tetragonal perovskite strontium hafnium oxide, molybdenum substitutional on strontium, substitution level 1/8
functional: HSE06 hybrid DFT
remark: doubtful
computed maximum bandgap in the neighbourhood of the Fermi energy: 1.871 eV
expt.: undoped SrHfO3 (cubic perovskite, Pm-3m): band gap = 6.1 eV

ordered Mg1.5Cd0.5SnO4 [Imm2], nitrogen substitutional on oxygen (next to 1 Cd, 2 Mg and 1 Sn), substitution level 1/16
functional: DD-PBE0
remark: doubtful: the run may have ended in a false, metastable or unconverged electronic or spin state
computed maximum bandgap in the neighbourhood of the Fermi energy: 0.990 eV
computed energy gap between occupied and unoccupied states: 0.000 eV
largest local spin magnetic moment μ_spin: 0.596 μ_B

potassium monophosphide [P2_12_12_1]
functional: r2SCAN+D3(BJ)-ATM
computed maximum bandgap in the neighbourhood of the Fermi energy: 1.351 eV
computed energy gap between occupied and unoccupied states: 1.351 eV

Li2CaMgCl6 [R3], zinc substitutional on magnesium, substitution level 1/4
functional: HSE06 hybrid DFT
computed maximum bandgap in the neighbourhood of the Fermi energy: 6.229 eV
computed energy gap between occupied and unoccupied states: 6.229 eV

ordered PbS0.25Se0.75 [P2_1/m], neutral selenium vacancy (site 3 of 3), supercell size: 32 atoms
functional: HSE06 hybrid DFT
computed maximum bandgap in the neighbourhood of the Fermi energy: 0.452 eV
computed energy gap between occupied and unoccupied states: 0.452 eV

K2WO3S [P-1]
functional: ωB97X
computed maximum bandgap in the neighbourhood of the Fermi energy: 9.760 eV
computed energy gap between occupied and unoccupied states: 9.760 eV

Mg2CuAs2O8 [P-1], neutral oxygen vacancy (site 4 of 4), supercell size: 26 atoms
functional: r2SCAN+rVV10
computed maximum bandgap in the neighbourhood of the Fermi energy: 1.715 eV
computed energy gap between occupied and unoccupied states: 1.491 eV

Al4ZrTiO10 [Amm2], neutral O vacancy (next to 2 Al and 2 Zr), 48-atom cell
functional: DFT (PBEsol)
computed maximum bandgap in the neighbourhood of the Fermi energy: 2.198 eV
computed energy gap between occupied and unoccupied states: 0.936 eV

chalcopyrite silver thioaluminate, sodium substitutional on aluminum, dopant: Na, 6.25%
functional: RS-DDH
remark: doubtful: the k-mesh, or the interpolation on it, may be too coarse
computed maximum bandgap in the neighbourhood of the Fermi energy: 2.687 eV
expt.: undoped AgAlS2 (chalcopyrite, I-42d): band gap = 3.13 eV

BaZrSiO5 [C2/c]
functional: HSE06 hybrid DFT
computed maximum bandgap in the neighbourhood of the Fermi energy: 5.672 eV
computed energy gap between occupied and unoccupied states: 5.672 eV

Mg3VO4 [Pm-3m]
functional: LAK
computed maximum bandgap in the neighbourhood of the Fermi energy: 1.935 eV
computed energy gap between occupied and unoccupied states: 1.935 eV

CsCdCl2Br [P4/mmm], selenium substitutional on chlorine, substitution level 1/12
functional: HSE06 hybrid DFT
remark: doubtful
computed maximum bandgap in the neighbourhood of the Fermi energy: 1.738 eV

K2PbSSe [P-1], neutral sulfur vacancy, supercell size: 30 atoms
functional: HSE06 hybrid DFT
computed maximum bandgap in the neighbourhood of the Fermi energy: 1.069 eV
computed energy gap between occupied and unoccupied states: 1.069 eV

r-boron nitride [R3m], neutral hydrogen interstitial, supercell size: 50 atoms
functional: DD-r2SCANH
computed maximum bandgap in the neighbourhood of the Fermi energy: 4.304 eV
computed energy gap between occupied and unoccupied states: 1.498 eV
total spin moment per cell: 1 μ_B
largest local spin magnetic moment μ_spin: 0.050 μ_B
expt.: undoped BN (3-layer polytype, R3m): optical gap = 5.95 eV (8 K, micro-photoluminescence)

RbMg4Bi3 [P4/mmm]
functional: DD-RSH-CAM
computed maximum bandgap in the neighbourhood of the Fermi energy: 0.972 eV
computed energy gap between occupied and unoccupied states: 0.972 eV

Ba2Cu2Cd2S5 [C2/m], Ni substituting for Cu, 1 in 6
functional: r2SCAN meta-GGA
computed maximum bandgap in the neighbourhood of the Fermi energy: 0.979 eV
computed energy gap between occupied and unoccupied states: 0.979 eV
expt.: undoped Ba2Cu2Cd2S5 (C2/m): band gap = 2.21 eV (UV-vis diffuse reflectance)

ordered W0.25Mo0.75Se1.75Te0.25 [P3m1]
functional: DSH
computed maximum bandgap in the neighbourhood of the Fermi energy: 1.037 eV
computed energy gap between occupied and unoccupied states: 1.037 eV

Sr2RuRhO6 [R-3]
functional: r2SCAN50
remark: doubtful
computed maximum bandgap in the neighbourhood of the Fermi energy: 4.704 eV
computed energy gap between occupied and unoccupied states: 4.704 eV

magnesium aluminium oxide [I4_1/amd], arsenic substitutional on oxygen, substitution level 1/16
functional: DFT (PBEsol)
computed maximum bandgap in the neighbourhood of the Fermi energy: 1.880 eV
computed energy gap between occupied and unoccupied states: 0.000 eV

stishovite (silicon(IV) oxide) [P4_2/mnm]
functional: r2SCAN+D3(BJ)
computed maximum bandgap in the neighbourhood of the Fermi energy: 6.571 eV
computed energy gap between occupied and unoccupied states: 6.571 eV
expt.: optical gap = 8.75 eV (single crystal, 290 K, optical absorption threshold)

Cu2ZnSiS4 [Pmn21], Ga substituting for Cu, 1 in 8
functional: HISS
computed maximum bandgap in the neighbourhood of the Fermi energy: 2.469 eV
computed energy gap between occupied and unoccupied states: 2.469 eV
expt.: undoped Cu2ZnSiS4 (orthorhombic, wurtzite-derived, Pmn21): band gap = 3.04 eV

geikielite (magnesium titanium trioxide) [R-3]
functional: PBEsol0
computed maximum bandgap in the neighbourhood of the Fermi energy: 6.178 eV
computed energy gap between occupied and unoccupied states: 6.178 eV
expt.: band gap = 3.7 eV (geikielite)

Zn6S3Se2Te [Cm]
functional: HSE06 hybrid DFT
computed maximum bandgap in the neighbourhood of the Fermi energy: 2.056 eV
computed energy gap between occupied and unoccupied states: 2.056 eV

Bi2Sb4SeTe8, nanosheet
functional: HISS
computed maximum bandgap in the neighbourhood of the Fermi energy: 1.300 eV
computed energy gap between occupied and unoccupied states: 1.300 eV